At the r²SCAN+rVV10 level, cubic diamond (C) shows a theoretical largest energy gap near the Fermi level of 4.337 eV and a theoretical HOMO-LUMO gap of 4.337 eV. As measured, it has a band gap of 5.47 eV (diamond).